Calculated properties

At the GGA-PBEsol level, VBaP$_{2}$ in P4/nmm shows a net magnetic moment μ of 0.10 μ_B/atom. At the r²SCAN level, Ir$_{6}$CrTi in P$\bar{6}$m2 shows a unit-cell edge length a of 5.434 Å, a length of lattice vector c of 4.342 Å, a D$_{calc}$ of 18.74 g/cc and a mean nearest-neighbour distance of 2.672 Å. At the r²SCAN level, Sr2SiH8 in C2/m shows a formation energy of -0.29 eV per atom. According to r²SCAN, Fr2NiH4 in I4/mmm has an effective mass of electrons of 0.51 m0. At the r²SCAN level, SnAu$_{2}$Sb in P$\bar{6}$m2 shows a mean atomic volume of 23.5 Å^3/atom. At the LDA level, NiFeCo$_{2}$S$_{6}$ in R3 (uniaxial [0001] strain of +0.75%) shows a calculated band gap E$_{g}$ of 0.00 eV. According to GGA-PBEsol, AuCsTeSe$_{2}$ in C2/c has a formation energy of -0.46 eV per atom. At the PBE+U level, VK$_{5}$O$_{5}$ in C2/c shows a largest atomic spin magnetic moment of 0.000 μB. According to r²SCAN, Zr8Fe2InGa5 in I4/mmm has a D$_{calc}$ of 7.360 g/cc, a mean nearest-neighbour distance of 2.857 Å, a unit-cell edge length a of 4.330 Å, a length of lattice vector c of 31.41 Å and an average first-shell bond length around the Zr site of 3.059 Å. At the r²SCAN level, Ca2LaPt2PdGe3 in Amm2 (remark: without LO-TO splitting) shows a maximum zone-center phonon frequency (no LO-TO splitting) of 237 cm⁻¹. At the r²SCAN level, monoclinic TbHO$_{2}$ shows a largest atomic spin magnetic moment of 5.825 μB. As measured, it has an ordered moment of 8.02 μB (for Tb, 4.2 K, neutron powder diffraction). According to LDA, CuCoAs in P4/nmm has a density of states within about 0.2 eV of the Fermi energy of 0.875 states/eV per atom and a largest atomic spin magnetic moment of 0.000 μB. At the HSE06 level, Pb$_{2}$STe in Amm2 shows a calculated min. direct gap of 1.076 eV. At the PET-OMat-S (machine-learned potential) level, In$_{4}$V$_{5}$ in I4/mmm shows a min. optical phonon freq. at Γ (imag. as negative) of 76.94 cm⁻¹. According to rev-vdW-DF2, VTiHfSe$_{6}$ in Cm has a net magnetic moment μ of 0.13 μ_B/atom. According to GGA-PBEsol, AuAgLi$_{2}$Sb$_{4}$ in P1 has a density of states within about 0.2 eV of the Fermi energy of 0.210 states/eV per atom. At the GGA-PBEsol level, Sc2ZrPd in P4/mmm shows a formation energy of -0.44 eV per atom. According to HSE06, Zn$_{3}$Se$_{2}$Te in I$\bar{4}$m2 (uniaxial [100] strain of +3%) has a mean atomic volume of 25.3 Å^3/atom. According to r2SCAN+D3(BJ), C$_{7}$H$_{8}$S in P2$_{1}$ has a mean atomic volume of 10.2 Å^3/atom. At the rigid-ion Morse (force field) level, ZnCa$_{2}$O$_{3}$ in P$\bar{3}$m1 shows a mean atomic volume of 12.1 Å^3/atom. At the vdW-DF-cx level, Si$_{3}$GeSn$_{2}$ in P3m1 ((0001) biaxial strain, ε$_{∥}$ = -3%, ε$_{⊥}$ = 0) shows a density of states within about 0.4 eV of the Fermi energy of 0.174 states/eV per atom. According to HSE06, HfSi$_{4}$C$_{4}$Sn in Cm (-3% (001) biaxial strain) has a calculated band gap E$_{g}$ of 0.00 eV. According to GGA-PBEsol, AlFe$_{2}$B$_{2}$ in Cmmm (magnetic ordering: UUD) (remark: doubtful) has a total energy with respect to the ferromagnetically initialised state of 35.65 meV per Fe atom. According to r2SCAN+D3(BJ), AuAsS in Pca2$_{1}$ (+1.5% (001) biaxial strain) has a mean atomic volume of 22.3 Å^3/atom.